crystal & symmetry & case & theory & shear modulus [GPa] & Young's modulus [GPa] & measured \\
\hline
Na2(OH)I & Cmcm, orthorhombic & - & PBE & 1.1 & 3 & - \\
NiPtZn2 & P4/mmm & - & r2SCAN & 66 & 175 & - \\
antiperovskite Ca3BiN & - & - & r2SCAN & 52 & 120 & - \\
Ca2Ni2B & C2/c & - & r2SCAN & 23 & 61 & - \\
LiZnAlF6 & P-31c, trigonal & - & r2SCAN & 51 & 131 & - \\
Rb2TlAuS2 & Cc, monoclinic & - & r2SCAN+rVV10 & 4 & 12 & - \\
GdIr2Si2 & P4/nmm, tetragonal & - & r2SCAN & 73 & 195 & - \\
VRh3Ge2 & Pmc21 & - & r2SCAN & 68 & 181 & - \\
bismuth trichloride & P63/m, hexagonal & - & r2SCAN & 8 & 21 & - \\
NaBiTi2O6 & R-3 & - & r2SCAN+rVV10 & 38 & 94 & - \\
TlYS2 & R-3m, rhombohedral & - & r2SCAN+rVV10 & 30 & 76 & - \\
gadolinium oxycyanamide & P-3m1, trigonal & - & PBE & 30.4 & 84 & - \\
arsenopyrite-type RhP2 & P21/c & - & r2SCAN+rVV10 & 120 & 297 & - \\
Ta2Nb2Pd & Fmmm, orthorhombic & - & r2SCAN & 42.5 & 119 & - \\
WIr & P4/mmm, tetragonal & - & PBE & 195 & 491 & - \\
LiCdAlF6 & P312, trigonal & - & r2SCAN+rVV10 & 11.2 & 30.1 & - \\
Ra3BaGe2 & P21/m & - & r2SCAN+rVV10 & 12 & 31 & - \\
Ru2VSb & Fm-3m & - & r2SCAN & 116 & 296 & - \\
Sr2AuBi & Fm-3m & - & r2SCAN+rVV10 & 23 & 59 & - \\
CsKCa2F6 & Fm-3m & no spin & r2SCAN & 30 & 76 & - \\
PrThSbTe & F-43m, cubic & no spin & r2SCAN+rVV10 & 36.3 & 94.4 & - \\
AlSbO3 & R-3, rhombohedral & - & r2SCAN+rVV10 & 35 & 85 & - \\
lithium hydride & I-43d, cubic & - & PBE & 5.5 & 15 & LiH (Fm-3m): shear modulus 36.5 GPa (polycrystal, 298 K, 7Li isotope, Voigt average of single-crystal constants, ultrasound), Young's modulus 77.6 GPa (powder, ultrasonic pulse-echo) \\
TlLuMgS3 & P21/m & - & r2SCAN+rVV10 & 31 & 78 & - \\